First-principles data

compound	space group	system	theory	theoretical energy band gap [eV]	measured
CoFePd6	P4/mmm	at 2.5 GPa	HSE06	0.00	-
WMoS4	P-6m2	P-6m2 order with 0% unlike pairs	HSE06+D3	1.50	WMoS4 (alloy, P63/mmc): band gap 1.4 eV (photoluminescence at ambient conditions)
C16H11BrO	P21/c	at 3 GPa	HSE06+D3	2.48	-
Ag3AlGa2S6	P31c	-	MN15-L	2.00	-
titanium disulphide	-	nanosheet, +3% biaxial strain in its plane	r2SCAN	0.67	-
silicon ditelluride	I4/mcm	-	r2SCAN+D3(BJ)	0.23	-
delafossite LaCuO2	R-3m	-0.8% biaxial strain in the (10-10) plane	DD-r2SCANH+SOC	4.43	-
C14H10Al2Cl4O4	P-1	-	LDA	3.03	-
Fe2InY2	Cmmm	-1.6% biaxial strain in the (010) plane	HSE06	0.00	-
Bi2Sb4Se9	P-1	-	r2SCAN+D3(BJ)	0.30	-
Li2MgSe4Si	I-42m	-	r2SCAN-L	2.63	-
ZrCu2Sn	P63/mmc	-1.2% biaxial strain in the (0001) plane	r2SCAN	0.00	-
MoS4Sr	I41/amd	+4.5% biaxial strain in the (001) plane, other dimensions held	M06-SX	2.27	-
cubic pyrochlore calcium pyrotantalate	-	-1% uniaxial strain along [110]	DD-RSH-CAM	4.55	-
WGe2	I4/mmm	+2.4% biaxial strain in the (110) plane, other dimensions held	HSE06	0.00	-
CoMn5	Cmmm	-	WC	0.00	-